[hybrid DFT (HSE06)] rhombohedral HgSnF6 (R-3): computed band gap = 4.51 eV
[DFT (r2SCAN)] trigonal Th3C (P-3m1): computed band gap = 0.00 eV
[hybrid DFT (HSE06)] orthorhombic cesium lead bromide: computed band gap = 2.65 eV
[DFT (r2SCAN)] orthorhombic Ca2ErRh2 (Immm) (remark: 4f levels left out): computed band gap = 0.00 eV
[r²SCAN+rVV10] NaSbO3 (Fd-3m): computed band gap = 2.47 eV [lab value: NaSbO3 (ilmenite, R-3): band gap = 3.6 eV]
[hybrid DFT (HSE06)] rhombohedral ScInO3 (R-3): computed band gap = 4.88 eV
[hybrid DFT (HSE06)] Al2SiO2N2 (P21/m): computed band gap = 3.95 eV [lab value: Al2SiO2N2 (beta-sialon, P63/m): band gap = 5.0 eV (ceramic)]
[hybrid DFT (HSE06)] tetragonal RbBiTi2O6 (I4mm): computed band gap = 4.08 eV
[hybrid DFT (HSE06)] rhombohedral Ca2NBr (calcium nitride bromide) (R-3m): computed band gap = 3.60 eV
[DFT (r2SCAN)] hexagonal LiCaBO3 (lithium calcium borate) (P-6): computed band gap = 5.00 eV
[hybrid DFT (HSE06)] half-Heusler LiBeAs: computed band gap = 1.54 eV
[DFT-PBE] orthorhombic CoPd (Pnma): computed band gap = 0.00 eV [lab value: Pd0.5Co0.5 (alloy): band gap = 0 eV (metallic, no gap)]
[DD-RSH-CAM with spin-orbit coupling] cubic Cs4AgH3 (Pm-3m): computed band gap = 1.94 eV
[DD-RSH-CAM with spin-orbit coupling] rhombohedral cesium germanium iodide: computed band gap = 1.21 eV [lab value: band gap = 1.6 eV]
[r²SCANh] orthorhombic Li2CoCrO4 (Imma): computed band gap = 3.00 eV
[DFT (r2SCAN)] hexagonal KCo4O8 (P63/mmc): computed band gap = 0.00 eV
[hybrid DFT (HSE06)] orthorhombic Rb2PbO3 (Cmc21): computed band gap = 2.77 eV
[DFT (r2SCAN)] w-boron arsenide: computed band gap = 1.33 eV [lab value: BAs (cubic (zinc blende), F-43m): band gap = 1.82 eV (single crystal, 300 K, UV-visible absorption)]
[hybrid DFT (HSE06)] cubic NbNiGa (F-43m): computed band gap = 0.21 eV
[r²SCAN+rVV10] triclinic DyB3O6 (dysprosium metaborate) (P1) (remark: 4f levels left out): computed band gap = 5.73 eV
[hybrid DFT (HSE06)] InAlF6 (Imma): computed band gap = 7.72 eV
[r²SCAN+U] ZnCoSi2O6 (R3): computed band gap = 3.37 eV
[DD-r²SCANH with spin-orbit coupling] high-temperature monoclinic bismuth phosphate: computed band gap = 5.79 eV [lab value: optical gap = 4.2 eV (from a Tauc plot for an indirect gap, at an unstated temperature, by diffuse reflectance, on a powder)]
[hybrid DFT (HSE06)] trigonal BaYbP2O6 (P312): computed band gap = 2.33 eV